DFT results

[PET-OMAD-S (machine-learned potential)] Sc2InAlN4 (Pm, monoclinic), +1% biaxial strain in the (010) plane: volume = 13.5 Å³/atom
[DFT (PBEsol)] wurtzite magnesium telluride, +4.5% shear strain between [11-20] and [1-100] (remark: without LO-TO splitting): highest zone-center phonon frequency = 261 cm-1
[PET-OMAD-S (machine-learned potential)] BiTaO4 (I41/amd): volume = 15.6 Å³/atom; vs observed: BiTaO4 (Pnna): volume = 13.72 Å³/atom (diffraction)
[DFT (PBEsol)] Ba2Ca2P2O (I4/mmm, tetragonal), on the lattice of Ba2Ca2As2O: computed band gap = 0.52 eV